DFT results

compound	space group	case	theory	remark	result	expt.
yttrium monoselenide	Fm$\bar{3}$m	on the lattice of YPo	SOGGA11	-	mean density of states in a window of roughly ±0.2 eV centred on E$_{F}$ 0.778 states/eV per atom; mean carrier speed at the Fermi energy 5.956 10⁵ m/s	-
V$_{2}$CSb	P6$_{3}$/mmc	-	PBEsol	-	atomic volume 13.2 Å³ per atom	-
manganese(II) chloride	P4/nbm	-	HSE06	doubtful: differences from other cells or methods may come from unequal k-meshes, smearings or other settings	largest on-site spin moment 4.698 μ_B	-
potassium hexafluorogallate	I4/m	-	PBEsol	-	enthalpy of formation -2.82 eV/atom	-
CsUO$_{3}$Br	P2$_{1}$/m	+1% uniaxial strain along [010]	r²SCAN	without LO-TO splitting	top zone-centre optical mode 842 cm^-1	-
GeBiSe	C2/m	-	PET-MAD-S 1.6+D3(BJ) (machine-learned potential)	-	K$_{0}$ 21 GPa	-
RuZrNbN$_{2}$	R3m	-1% uniaxial strain along [0001]	AM05	-	calculated electronic band gap 0.00 eV	-
La$_{2}$PbI$_{2}$	R$\bar{3}$m	-1% biaxial strain in the (001) plane	LDA	-	calculated electronic band gap 0.24 eV	-
Mg$_{2}$Be$_{3}$SSe$_{4}$	R3m	-	HSE06	-	calculated smallest direct gap 3.711 eV	-
Rb$_{3}$TeO$_{3}$F$_{3}$	R3	-	r²SCAN	-	G$_{H}$ 14.28 GPa; Hill-averaged Young's modulus 37.80 GPa; c$_{11}$ 58.27 GPa; c$_{12}$ 31.96 GPa; c$_{13}$ 26.26 GPa	-
Pd$_{2}$Au$_{5}$AgHg	P$\bar{1}$	P-1 order with 0% unlike pairs	r²SCAN	-	crystallographic density D$_{x}$ 16.07 g/cm³; average nearest-neighbor distance 2.840 Å; cell length a 5.028 Å; cell parameter along the b axis 7.645 Å; unit cell dimension c 8.749 Å	-
IrInF$_{6}$	R$\bar{3}$m	-	optPBE-vdW	doubtful: it relaxed to a cell whose proportions differ from the given one's by over 8%	calculated smallest direct gap 1.389 eV	-
Ga$_{3}$Sc$_{5}$N$_{7}$P	P3m1	-	HSE06	-	calculated electronic band gap 0.61 eV	-
In$_{4}$CuO$_{7}$	C2/m	at 16 GPa	r2SCAN+SOC	-	mean density of states in a window of roughly ±0.4 eV centred on E$_{F}$ 0.060 states/eV per atom	-
silver metasilicate	P2$_{1}$2$_{1}$2$_{1}$	-0.75% biaxial strain in the (001) plane	B3LYP	-	calculated smallest direct gap 2.414 eV	-
RbKNaSb	P6$_{3}$mc	-	HSE06	-	enthalpy of formation -0.48 eV/atom	-
NaCaP	F$\bar{4}$3m	-	PET-MAD-S 1.6 (machine-learned potential)	without LO-TO splitting	top zone-centre optical mode 239 cm^-1	-
C4H9NO2Se	P-1	-	r2SCAN+D3(BJ)	doubtful	hole effective mass (harmonic mean over directions) 2.673 m0	-
K$_{2}$NiCl$_{5}$	I4mm	on the lattice of Rb2NiCl5	r²SCAN	-	net magnetic moment μ 0.12 Bohr magnetons per atom	-
W2Si3C5	Imm2	-3% uniaxial strain along [010]	r²SCAN	-	cell length a 3.165 Å; cell parameter along the b axis 15.02 Å; unit cell dimension c 4.782 Å; crystallographic density D$_{x}$ 7.479 g/cm³; average nearest-neighbor distance 1.917 Å; smallest first-neighbour distance of carbon 1.885 Å	-
Cu2CdSnSeTe3	Cm	-3% uniaxial strain along [100]	LDA	-	mean density of states in a window of roughly ±0.2 eV centred on E$_{F}$ 0.068 states/eV per atom	-
Cs$_{4}$RhO$_{4}$	C2/m	-	MACE-MPA-0 (machine-learned potential)	without LO-TO splitting	top zone-centre optical mode 615 cm^-1	-
RuPd$_{3}$Pt$_{2}$Si$_{3}$	Amm2	-	PBEsol	-	K$_{0}$ 217 GPa	-
HfMnCrO6	P312	-	MACE-MPA-0 (machine-learned potential)	-	atomic volume 10.8 Å³ per atom	-
Sr2HfTiO6	P4/mmm	at 2.5 GPa	HSE06	-	atomic volume 12.7 Å³ per atom	-
PtAl$_{3}$	P6$_{3}$/mmc	-	TM	doubtful	mean density of states in a window of roughly ±0.2 eV centred on E$_{F}$ 0.419 states/eV per atom	-
MnMoP$_{2}$	P6$_{3}$/mmc	-	PET-OMat-S (machine-learned potential)	-	c$_{44}$ 170.5 GPa; ν (Hill average) 0.235; polycrystalline longitudinal elastic wave velocity v$_{l}$ 6.908 km/s; aggregate shear-wave velocity V$_{S}$ 4.066 km/s; θ$_{D}$^el 562.8 K	-
Ru2AgCu3	Amm2	-1.5% uniaxial strain along [001]	PBEsol	-	mean density of states in a window of roughly ±0.2 eV centred on E$_{F}$ 1.121 states/eV per atom; total energy per atom referenced to zero strain 1.508 meV atom⁻¹; uniaxial normal stress (compression negative) -2.574 GPa	-
CaLiBi	P4/nmm	-	WC	-	enthalpy of formation -0.84 eV/atom	-
NiAs-type aluminum arsenide	-	+1% biaxial strain in the (0001) plane	mBEEF	-	atomic volume 18.1 Å³ per atom	unstrained AlAs (F-43m): volume = 22.67 Å³/atom (diffraction)
ZnAl$_{2}$Se$_{2}$S$_{2}$	P$\bar{4}$	-	r²SCAN	-	hole effective mass (harmonic mean over directions) 0.997 m0	-
Pb$_{2}$BiNbO$_{6}$	C2/m	-	MACE-MPA-0 (machine-learned potential)	-	enthalpy of formation -1.79 eV/atom	-